Computed values

Calculations on tetragonal SnCd₄O₅ (I4, tetragonal) with M11 yield a computed lowest direct bandgap of 7.776 eV.

With CAM-B3LYP, we obtain for orthorhombic Cs₄Ag₂AsBi (Amm2, orthorhombic) a computed lowest direct bandgap of 3.743 eV.

With PBEsol0, we obtain for monoclinic ZrSrBaS₄ (P2₁/m, monoclinic) (in the unit cell of BaSrTiS₄) a computed lowest direct bandgap of 3.851 eV.

Calculations on tetragonal Zn₂Cd₂MgO₅ (I4̄m2, tetragonal) (biaxially strained by +1.6% in the (001) plane) with LDA yield a computed lowest direct bandgap of 0.429 eV.

With rVV10, we obtain for triclinic C₆H₁₀BrNO₂ (P1̄, triclinic) a computed lowest direct bandgap of 4.170 eV.

Calculations on trigonal Mg₅SnSe₄Te₂ (P3m1, trigonal) with LC-ωPBE yield a computed lowest direct bandgap of 5.937 eV.

Calculations on trigonal Al₆NP₄As (P3m1, trigonal) (at a pressure of 4 GPa) with M06-SX yield a computed lowest direct bandgap of 1.220 eV and a median photon energy of the optical transitions of 6.035 eV.

With r²SCAN, we obtain for rhombohedral ZnPb₄SeTe₄ (R3m, rhombohedral) (remark: doubtful: this method may have relaxed the cell to another structure than the given one) a computed lowest direct bandgap of 0.982 eV.

With LDA, we obtain for monoclinic HfW₂S₅Te (Cm, monoclinic) a computed lowest direct bandgap of 0.384 eV.

With mBEEF, we obtain for wurtzite BP (P63mc) a computed lowest direct bandgap of 3.067 eV. In experiments on BP (F-43m), the smallest direct gap is 4.25 eV (film, photo- and electroreflectance).

Calculations on Ga2SeS (P2/m) (-0.5% uniaxial strain along [010]) with PBE0 yield a computed lowest direct bandgap of 3.168 eV.

Calculations on rhombohedral GaAg₂NaCl₆ (R3, rhombohedral) with HSE06 yield a computed lowest direct bandgap of 3.433 eV.